Computed values

Task: estimate the PET-OMAD-S (machine-learned potential) result for Sn3Au (Pm-3m).
Answer: lowest optical phonon at the zone centre (negative if imaginary) -26.20 cm⁻¹

Task: estimate the HSE06 result for MgGeN2 (R3m).
Answer: calculated smallest direct gap 1.440 eV
As measured, MgGeN2 (Pna21) has a band gap of 4.28 eV (film, optical transmittance).

Task: estimate the PET-OMat-S (machine-learned potential) result for Sn2Cu3Ni3 (Pmm2).
Answer: volume 13.6 Å³ per atom

Task: estimate the SevenNet-l3i5 (machine-learned potential) result for V2MnRu (P4/mmm).
Answer: bulk modulus 304 GPa

Task: estimate the TPSS result for B2 MgAg (Pm-3m).
Answer: density of states within about 0.2 eV of the Fermi level 0.291 states/eV per atom and mean Fermi velocity 12.81 10⁵ m/s

Q: What does r2SCAN give for WC-type molybdenum monophosphide (-2% biaxial strain parallel to (10-10))?
A: The volume is 14.1 Å³ per atom.
In the lab, unstrained MoP (P-6m2) shows a volume of 14.35 Å³/atom (diffraction).

Q: What does LAK give for NaPt3Al (P6/mmm)?
A: The density of states within about 0.2 eV of the Fermi level is 0.293 states/eV per atom.

Q: What does HSE06@PBE give for CaSrSi (Pnma) (+2% biaxial strain parallel to (001))?
A: The calculated smallest direct gap is 0.947 eV.

Task: estimate the PET-OMat-S (machine-learned potential) result for NbZrHf2N4 (Cmmm).
Answer: formation energy -1.61 eV per atom

Task: estimate the PET-OMAD-S (machine-learned potential) result for CsCl-type PdAl (uniaxial strain ε = +1.6% along [110]).
Answer: lowest optical phonon at the zone centre (negative if imaginary) 224.2 cm⁻¹

Q: What does PBE give for AuAgO (F-43m)?
A: The density is 10.84 g/cm³, the mean distance to the nearest neighbour is 2.518 Å, the lattice constant a is 5.815 Å and the mean distance from the Au site to its 4 nearest neighbours is 2.518 Å.

Q: What does LDA+U give for HgLi6O4 (P42/nmc)?
A: The hole mass (harmonic mean over directions) is 1.978 m_e.

Q: What does PET-OMat-S (machine-learned potential) give for Zn2YbSb2 (P-3m1) (remark: doubtful: it relaxed to a cell whose proportions differ from the given one's by over 8%)?
A: The bulk modulus is 57 GPa.

Q: What does LDA give for Pb3S2Se (P3m1)?
A: The hole mass (harmonic mean over directions) is 0.599 m_e.

Task: estimate the LDA result for AgIn2Au (Cmmm).
Answer: formation energy 0.03 eV per atom

Task: estimate the PBEsol result for Zn2ScAu (Fm-3m).
Answer: volume 15.8 Å³ per atom

Q: What does r2SCAN give for sodium bismuth disulfide (P4/mmm)?
A: The volume is 22.8 Å³ per atom.

Q: What does r2SCAN give for PbZn2 (Fd-3m)?
A: The density of states within about 0.2 eV of the Fermi level is 0.433 states/eV per atom.

Task: estimate the SevenNet-0+D3(BJ) (machine-learned potential) result for Al2SeS (P-6m2).
Answer: bulk modulus 20 GPa

Task: estimate the MACE-MPA-0 (machine-learned potential) result for spinel ferrous chromite (-1% biaxial strain parallel to (001)).
Answer: energy relative to the unstrained cell 1.291 meV/atom and mean in-plane stress, positive in tension -1.855 GPa

Q: What does PW91 give for HfAl2CaO6 (Imm2) (remark: doubtful: it includes the strain energy of another functional's geometry)?
A: The formation energy is -3.22 eV per atom.

Q: What does PBEsol give for PbCdIn3Ca3 (R-3m) (cell parameters taken from Ca3La3CdPb)?
A: The density of states within about 0.2 eV of the Fermi level is 0.649 states/eV per atom.

Task: estimate the PBE result for cubic BaZrO3 (Pm-3m) (started as P4mm).
Answer: formation energy -3.28 eV per atom
In experiments on it, the formation enthalpy is -3.689 eV/atom (298 K, Barin's thermochemical tables).

Task: estimate the PBEsol0 result for zinc germanium dinitride (R3m).
Answer: calculated band gap 1.16 eV
Measurements on ZnGeN2 (Pna21) find a band gap of 3.4 eV (direct).